ScMgMo (space group P4/nmm, tetragonal) was studied in DFT-r2SCAN, where its density equals 4.50 g/cm³, its energy above competing phases equals -3 meV/atom, its cohesive energy equals 3.82 eV/atom and its states at Fermi level equals 0.65 per eV per atom.
Y₄O₄S₃ (space group Amm2, orthorhombic) was studied in DFT-HSE06, where its theoretical band gap equals 3.1 eV.
Within r²SCAN+rVV10, the (0001) surface of Tl₂Zn₃F₈ (space group R3̄m, rhombohedral) is found to have an ionization energy of 6.3 eV.
Within DFT-r2SCAN, Ho₆Cu₂Al (space group Immm, orthorhombic) is found to have a mean energy of a set of vacancies of 1.50 eV.
TbTh₃₁ (space group Pm3̄m, cubic) was studied in DFT-r2SCAN, where its density equals 11.86 g/cm³, its energy above competing phases equals 8 meV/atom and its states at Fermi level equals 1.19 per eV per atom.
Within DFT-HSE06, NdZnPO (space group R3̄m, rhombohedral) (remark: 4f levels left out) is found to have a theoretical least direct gap of 2.09 eV and a theoretical band gap with spin-orbit coupling of 1.96 eV.
Within r²SCAN+rVV10, Sr₈As₅Te (space group I4̄, tetragonal) is found to have a net magnetic moment of 0.0 μB/atom.
Within the study of doping limits (r²SCAN+rVV10, against HSE06's band edges), CsYZnTe₃ (space group Cmcm, orthorhombic) is found to have a n-type doping limit below the conduction-band bottom of 0.34 eV, a p-type doping limit above the valence-band top of -0.40 eV and a lower doping limit of -0.40 eV.
Within r²SCAN+rVV10, chromium silicon tritelluride (space group R3̄, rhombohedral) is found to have a theoretical least direct gap of 0.97 eV. Experiment gives it a smallest direct gap of 1.2 eV.
Within B3LYP, Lu₇Bi₈ScO₃₂ (space group I222, orthorhombic) is found to have a density of 9.28 g/cm³ and an energy above competing phases of 71 meV/atom.
The (011) surface of Fe₃NiAs₄ (space group Pm, monoclinic) was studied in r²SCAN+rVV10, where its surface energy equals 1.2 J/m2.
Fluorine substituting for oxygen in dizinc titanate (space group Imma, orthorhombic) was studied in r²SCAN, against HSE06's band edges, where its defect's donor level, below the conduction-band bottom equals 0.36 eV and its defect's deepest level, from the nearer band edge equals 0.36 eV.
Within DFT-HSE06, La₃₆CrW₅O₇₂ (space group P1̄, triclinic) is found to have a theoretical band gap of 2.2 eV.
The (210) surface of MgAl₂SiN₄ (space group Pmn2₁, orthorhombic) was studied in band alignment in G0W0 (on r²SCAN's bands), where its ionisation energy by G0W0 equals 7.51 eV and its electron affinity by G0W0 equals 1.07 eV.
Within DFT-r2SCAN, the (210) surface of BeAl₂SiN₄ (space group Pc, monoclinic) is found to have a semilocal ionisation energy of 6.45 eV and a semilocal electron affinity of 0.70 eV.
CaNi₂Si (space group P6₃/mmc, hexagonal) was studied in r²SCAN+rVV10, where its bulk modulus equals 91 GPa.
A lithium interstitial defect in ordered InAs₀.₇₅P₀.₂₅ (space group P4̄3m, cubic) was studied in r²SCAN+rVV10 (remark: may include the filling of a band), where its binding energy of one added Li atom equals 0.13 eV and its voltage for one added Li atom equals 0.13 V.
Within r²SCAN+U, FeAs₃O₆ (space group Cmc2₁, orthorhombic) is found to have a density of 3.96 g/cm³ and an energy above competing phases of 205 meV/atom.
Within RPBE, the (001) surface of Ca₂AgGa (space group Amm2, orthorhombic) is found to have an adsorption energy of N by RPBE of -0.72 eV.
Within DFT-r2SCAN, TiWRe₂ (space group Fm3̄m, cubic) is found to have a density of 16.58 g/cm³, an energy above competing phases of -70 meV/atom, a cohesive energy of 7.33 eV/atom and a states at Fermi level of 0.27 per eV per atom.
La₃₅YMo₆O₇₂ (space group P1, triclinic) was studied in DFT-HSE06, where its theoretical band gap with spin-orbit coupling equals 3.69 eV.
Within a fit to the RPA's screening (on r²SCAN's bands), defect stannite zinc selenogallate is found to have an inverse range of the screening of 1.21 Å⁻¹.
Within DFT-r2SCAN, Fe2Co3Al (space group Cmmm) is found to have a root-mean-square Fermi velocity of 8.88 10⁵ m/s, a plasma frequency along a of 5.78 eV, a plasma frequency along b of 5.33 eV and a plasma frequency along c of 5.41 eV.
Within HSE06+D3, zinc-blende ZnS (space group F-43m) is found to have a formation energy of -1.0 eV/atom. In the lab, it shows a formation enthalpy of -203 kJ/mol (zinc blende, 298 K).